Simulation summary

Crystal	Symmetry	System	Method	Remark	Result	experiment
ZnInSbTe	R3m	-	r2SCAN+rVV10	-	G 22 GPa; elastic modulus 58 GPa	-
monoclinic La2NaO6Ru	No. 14	-	DFT (r2SCAN)	-	formation energy from the elements -2.65 eV/atom	-
orthorhombic CGaNb3	No. 63	-	DFT (r2SCAN)	-	calculated band gap 0.00 eV	-
HfTi2MnCo8	R3m	-	DFT (r2SCAN)	-	maximum local magnetic moment 3.75 Bohr magnetons; magnetization 1.01 T; absolute spin polarisation at the Fermi level 39 %; lowest energy among non-FM spin configurations, referenced to FM 36 meV per magnetic atom	-
orthorhombic CaI4Li2	No. 65	-	diffusion Monte Carlo on cohesion (with LDA's fixed nodes)	-	E_coh (DMC) 3.10 eV/atom	-
tetragonal LiO2Sc	No. 129	-	DFT (r2SCAN)	-	calculated direct band gap 2.21 eV	-
orthorhombic BaCaMgP2	No. 36	-	the RPA on formation and cohesion (on r2SCAN's orbitals)	-	RPA cohesive energy 3.53 eV/atom; ACFDT-RPA formation energy -1.24 eV/atom	-
Hf3Ti2Ga3	P63/mcm	-	DFT (r2SCAN)	-	bulk modulus 129 GPa	-
brownmillerite In2O5Sr2	-	-	hybrid DFT (HSE06)	-	magnetic moment 0.00 μB/atom	-
Ag3NbTe4	P-43m	-	r2SCAN+rVV10	the crystal is unstable	energy release (−ΔE) on reactive uptake of O2 7.36 eV per molecule	-
hexagonal AsCrFe	No. 189	-	DFT (r2SCAN)	-	density ρ 6.97 g/cm³; formation energy ΔE_cp relative to the most competing phases 127 meV atom⁻¹; cohesive energy per atom 3.82 eV/atom; DOS at the Fermi level 0.70 per eV per atom	-
CrIrO4	Cmmm	-	DFT (r2SCAN)	-	G 114 GPa; elastic modulus 299 GPa	-
β-N4Si3	-	-	diffusion Monte Carlo on cohesion (with LDA's fixed nodes, against r2SCAN)	-	cohesive energy correction ΔE_coh from diffusion quantum Monte Carlo 0.08 eV/atom	-
orthorhombic Ca2O7Ta2	No. 63	-	DFT (r2SCAN)	-	density ρ 6.26 g/cm³; formation energy ΔE_cp relative to the most competing phases 36 meV atom⁻¹; cohesive energy per atom 6.92 eV/atom	-
MgPdBe4	F-43m	-	DFT (r2SCAN)	-	formation energy from the elements -0.33 eV/atom	-
orthorhombic CaO6PbTi2	No. 31	-	hybrid DFT (HSE06)	-	calculated direct band gap 3.06 eV	-
tetragonal GaMn2	No. 139	-	DFT (r2SCAN)	-	maximum local magnetic moment 3.68 Bohr magnetons; magnetization 0.00 T; absolute spin polarisation at the Fermi level 0.00 %; lowest energy among non-FM spin configurations, referenced to FM -23 meV per magnetic atom	GaMn2 (phase not stated): saturation magnetisation 0.59 T (298 K)
MnCoAl2	P4/mmm	-	DFT (r2SCAN)	-	maximum local magnetic moment 2.90 Bohr magnetons; magnetization 0.60 T; absolute spin polarisation at the Fermi level 10 %; lowest energy among non-FM spin configurations, referenced to FM 58 meV per magnetic atom	-
monoclinic FeLi3O7Si2	No. 4	-	DFT (r2SCAN)	-	maximum local magnetic moment 3.72 Bohr magnetons; magnetization 0.00 T; lowest energy among non-FM spin configurations, referenced to FM -1 meV per magnetic atom	-
tetragonal Li3SbSe4	No. 121	-	DFT (r2SCAN)	-	formation energy from the elements -0.90 eV/atom	-
orthorhombic CrCuSe4Zr	No. 74	-	DFT (r2SCAN)	-	volume 21.9 Å^3/atom	-
AgInTe2	I-42d	-	G0W0 with spin-orbit coupling	-	calculated band gap 0.81 eV	band gap 0.96 eV (chalcopyrite)
orthorhombic CsS4	No. 57	-	r2SCAN+rVV10	-	formation energy from the elements -0.54 eV/atom	-
orthorhombic O4Sc2Y	No. 63	(001)-oriented surface	DFT (r2SCAN)	-	work function Φ 3.64 eV	-
Zn2SeS	P-4m2	-	hybrid DFT (HSE06)	-	volume 21.5 Å^3/atom	-
NiAs-type MnSe	-	-	DFT (r2SCAN)	-	maximum local magnetic moment 4.33 Bohr magnetons; magnetization 0.00 T; lowest energy among non-FM spin configurations, referenced to FM -178.7 meV per magnetic atom	-
Co3Al2Ge2	Immm	-	DFT (r2SCAN)	-	G 92 GPa; elastic modulus 231 GPa	-
monoclinic As2Cl	No. 12	-	hybrid DFT (HSE06)	-	calculated band gap 0.98 eV	-
tetragonal ordered MgTe0.5Se0.5	No. 115	-	derived from diffusion Monte Carlo on cohesion (with LDA's fixed nodes) and from the RPA on formation and cohesion (on r2SCAN's orbitals)	-	RPA underbinding in the cohesive energy 0.18 eV/atom	-
NaNi4H8	C2/m	-	DFT (r2SCAN)	-	magnetic moment 0.00 μB/atom	-
zinc-blende AsB	-	-	DFT (PBEsol)	-	bulk modulus 140 GPa	bulk modulus 148 GPa (zinc blende)
orthorhombic B4Mn2W	No. 71	(015)-oriented surface	DFT (r2SCAN)	-	work function Φ 4.54 eV	-